Debye temperature: calculated and measured

Na2Ti2Sb2O (I4/mmm). Calculations give 334 K with PBE0, 286 K with rVV10, 276 K with DFT-PBEsol, 285 K with DFT-PBE, 346 K with r²SCAN0, 322 K with B3LYP, 193 K with DFT (LDA) and 290 K with PBE+D3. Experiment gives 209 K (calorimetric, low-temperature heat capacity fit).

CuRh2Se4 (Fd-3m). Calculations give 235 K with DFT-r2SCAN. Measurements give 202 K (cubic spinel, ceramic, calorimetric, low-temperature specific heat).

cubic Ag2O. Calculations give 91.74 K with MACE-MPA-0 (machine-learned potential), 62.16 K with DFT-PBE, 48.47 K with RPBE and 93.75 K with SevenNet-0 (machine-learned potential). Experiment gives 90 K.

bcc W. Calculations give 368.8 K with DFT-PBE, 380.4 K with DFT-r2SCAN, 366.1 K with revPBE, 379.3 K with DFT (LDA), 290.8 K with SevenNet-l3i5 (machine-learned potential), 411 K with PBE0, 377.3 K with DFT-PBEsol and 393.9 K with DFT-HSE06. Experiment gives 310 K (bcc, mean value), 400 K (bcc), 383 K (calorimetric, limit T to 0 K) and 405 K.

rock-salt LiCl. Calculations give 388 K with B3LYP, 431.5 K with DFT-PBEsol, 418 K with DFT-HSE06, 438 K with vdW-DF3-opt2, 440.5 K with PBE+D3, 403.3 K with DFT-PBE, 435.1 K with DFT-r2SCAN and 419 K with PBE0. In the lab it is 422 K (calorimetric, low-temperature limit) and 420 K (from measurements near half the Debye temperature).

orthorhombic BaSi2 (Pnma). Calculations give 255 K with DFT-r2SCAN and 254 K with r²SCAN, from the elastic constants. In the lab it is 260 K.

LuRuB2 (Pnma). Calculations give 501 K with DFT-r2SCAN. In the lab it is 487 K (from the low-temperature heat capacity).

LiIrGa2 (Fm-3m). Calculations give 286 K with DFT-r2SCAN. Measurements give 277 K (polycrystal, calorimetric, T³ term of the low-temperature heat capacity).

alpha-ZnP2. Calculations give 446 K with DFT-r2SCAN. Experiment gives 465 K (α).

θ-CuAl2 (I4/mcm). Calculations give 425.5 K with DFT-PBEsol, 481.5 K with EAM (force field), 427.4 K with DFT-r2SCAN and 384.7 K with PET-OMAD-S (machine-learned potential). Measurements give 402 K (single crystal, from elastic constants, pulse-echo-overlap elastic constants at 4.2 K).

Nb5Se4 (I4/m). Calculations give 348.1 K with DFT-PBEsol, 251.1 K with SevenNet-l3i5 (machine-learned potential) and 334 K with DFT-r2SCAN. In the lab it is 298 K (polycrystal, calorimetric, low-temperature heat capacity).

HfRe2 (P63/mmc). Calculations give 278 K with DFT-r2SCAN. Experiment gives 294 K (calorimetric, low-temperature specific heat) and 293.8 K (calorimetric, quoted from the same group's earlier work).